First-principles data

r²SCAN gives the (112) face of BiPd2 (I4/mmm) a work function Φ of 4.2 eV.
r²SCAN gives the (001) surface of LaMn2Ge2 (I4/mmm) a work function Φ of 2.6 eV.
G₀W₀@r2SCAN (with r2SCAN's spin-orbit coupling added) predicts that magnesium thioindate (Fd-3m) has a theoretical E_g^dir (G0W0+SOC) of 3.10 eV and a theoretical energy difference between the lowest direct and fundamental quasiparticle gaps (G₀W₀ including spin–orbit coupling) of 0.00 eV.
G0W0 with spin-orbit coupling gives La3NbO7 (Cmcm) a theoretical bandgap energy of 4.8 eV. Experimentally, La3NbO7 (phase not stated) has a band gap of 3.9 eV (powder).
r²SCAN predicts that Pt5CuSe8 (F-43m) has a magnetic moment per atom of 0.0 Bohr magnetons per atom.
r2SCAN+rVV10 predicts that CuPbAsO4 (P-1) has a self-trapped hole level depth of 0.91 eV and a self-trapped hole (STH) binding energy of 0.401 eV.
r²SCAN gives a neutral C vacancy defect in TaHfC2 (R-3m) (C-rich) a formation enthalpy of 1.2 eV.
r²SCAN predicts that alpha-Pt12Si5 has a magnetic moment per atom of 0.0 Bohr magnetons per atom.
HSE06 predicts that copper(I) orthovanadate (I-42m) has a theoretical minimum vertical gap between the valence and conduction bands of 2.01 eV. In the lab, it shows an optical gap of 1.17 eV (roughly, at an unstated temperature, by diffuse reflectance, on a powder).
r2SCAN+U gives CaCo7B16O32 (C2) an E_f of -2.3 eV/atom.
r²SCAN predicts that Al6HfLi (P4/mmm) has an E_f of -0.3 eV/atom.
the study of a defect (r2SCAN+rVV10, against HSE06's band edges) gives a Ge-on-Sc antisite in Sc2GeTe4 (C2/m) a ΔE_f of the defect at midgap under optimal growth conditions for its formation of -0.04 eV and a defect formation energy at mid-gap on the lowest-energy site under the most favorable growth conditions of -0.04 eV.
r²SCAN gives the (101) surface of CdZn4Se5 (I-4m2) a surface energy σ of 0.5 J m⁻².
r²SCAN gives the (101) face of AuCa (Cmcm) a surface energy σ of 0.7 J m⁻².
r²SCAN gives Ta32ScCa7O88 (P312) (remark: the magnetic order is undecided) a magnetic moment per atom of 0.0 Bohr magnetons per atom.
r²SCAN gives the (10-10) face of Ti3GeC2 (P63/mmc) a work function Φ of 4.0 eV.
r²SCAN predicts that V3In12SbO28 (P1) (spin-paired calculation) has an E_f of -1.9 eV/atom.
r²SCAN predicts that NbIn8Sc7F48 (R-3) has a bulk modulus of 14 GPa.
r²SCAN gives the (11-22) surface of Ti2Be3Zn (P63/mmc) a surface energy σ of 2.3 J m⁻².
r²SCAN gives Ni4V3As4 (Pm) a magnetic moment per atom of 0.1 Bohr magnetons per atom.
r2SCAN+rVV10 gives monazite-type strontium selenate an E_f of -1.9 eV/atom. Experimentally, it has a formation enthalpy of -1142.6 kJ/mol (298 K).
r²SCAN predicts that CoBi31O32Se16 (P4mm) (remark: the magnetic order is undecided) has a magnetic moment per atom of 0.0 Bohr magnetons per atom.
r²SCAN gives ScAsS (P4/nmm) (remark: with most of the surface rearranged) a crystal elongation from the Wulff construction of 1.09, a flatness of the crystal's equilibrium form of 1, an area fraction of the dominant facet family in the Wulff shape of 60 %, an average surface energy of the equilibrium crystal shape of 0.575 J m⁻², an energy of formation for a particle 5 nanometres in size of -1.431 eV/atom and a sphericity (Wulff construction) of 0.93.
RPBE predicts that the (111) surface of L12 Mn3Sb (Pm-3m) has a RPBE molecular adsorption energy of NH3 of -0.17 eV.
r²SCAN predicts that the (131) surface of Mg8ZnN6 (C222) (remark: may be polar) has a surface energy σ of 0.6 J m⁻².
r²SCAN gives AgCuHgGeS4 (I-4) an energy above the convex hull of competing phases of -1 meV per atom.
LDA gives Pd6ScSi4 (P-6m2) a cell volume per atom of 14 Å³ per atom.
r2SCAN+rVV10 gives CoBiSb14Te24 (Cm) a density ρ of 6.48 g/cm³, an energy above the convex hull of competing phases of 25 meV per atom, a cohesive energy of 2.79 eV/atom and an electronic density of states at the Fermi level N(E_F) of 0.21 per eV per atom.
r²SCAN predicts that BiMg2O2(PO4) (Cmcm) has a density ρ of 5.19 g/cm³, an energy above the convex hull of competing phases of -5 meV per atom and a cohesive energy of 5.11 eV/atom.
r²SCAN predicts that Ni2GaO4 (Fd-3m) has a largest atom-resolved magnetic moment of 1.33 μB, a J_s of 0.51 T, an absolute value of the spin polarization at E_F of 100 % and an energy gain of the FM state over the most stable alternative spin configuration of 8 meV per magnetic atom.
r²SCAN gives the (001) face of Zr15CuO32 (P1) (remark: may be polar) a surface energy σ of 1.3 J m⁻².
r2SCAN+rVV10 predicts that AgCd3(H2PO3)8·4H2O (P1) (remark: the magnetic order is undecided) has a largest atom-resolved magnetic moment of 0.55 μB, a J_s of 0.02 T and an energy gain of the FM state over the most stable alternative spin configuration of 0.0 meV per magnetic atom.